Simulation summary

1. SrNi2Ag3 (P6/mmm), +1% biaxial strain in the (0001) plane, other dimensions held: GGA-PBEsol (remark: doubtful) density of electronic states g(E) within roughly 0.2 eV on either side of the Fermi level 0.573 states/eV per atom
2. PdAuAg2 (Pmm2), -1% biaxial strain in the (001) plane: PET-MAD-S 1.6 (machine-learned potential) volume per atom 16.7 Å^3/atom
3. orthorhombic Ge3Si11 (Imm2), at 6 GPa: WC calculated VBM–CBM gap 0.26 eV
4. Ti2S3O (Amm2): GGA-PBEsol d_max from O to its first coordination shell 2.038 angstrom
5. monoclinic MoWO5 (C2/m), C2/m order with 86% unlike pairs: GGA-PBE (remark: doubtful: it includes the strain energy of another functional's geometry) relative energy E_rel (reference: Amm2 ordering) 5.598 meV/atom
6. hexagonal Cr6TiGe6 (P6/mmm): GGA-PBE formation energy -0.12 eV per atom
7. tetragonal MnCdTe2 (P4/mmm): LDA (remark: not the ground state) net magnetization 1.16 μ_B/atom
8. rhombohedral Fe2BiTiO6 (R3): LAK net magnetization 0.00 μ_B/atom
9. tetragonal ordered Hf0.5Zr0.5Ge0.5Si0.5Se4 (I-4): MACE-MPA-0 (machine-learned potential) volume per atom 23.0 Å^3/atom
10. stishovite (silica) (P42/mnm): non-SCC DFTB (tight binding) volume per atom 7.5 Å^3/atom; vs experiment: volume 7.75 Å³/atom (diffraction)
11. tetragonal Li2Ca (I4/mmm): PET-OMAD-S (machine-learned potential) formation energy 0.01 eV per atom; vs experiment: Li2Ca (P63/mmc): formation enthalpy -8.1 kJ/mol (by solution calorimetry)
12. monoclinic Ni2PtPdO4 (C2/m): MACE-MPA-0 (machine-learned potential) (remark: without LO-TO splitting) top zone-centre optical mode 546 cm^-1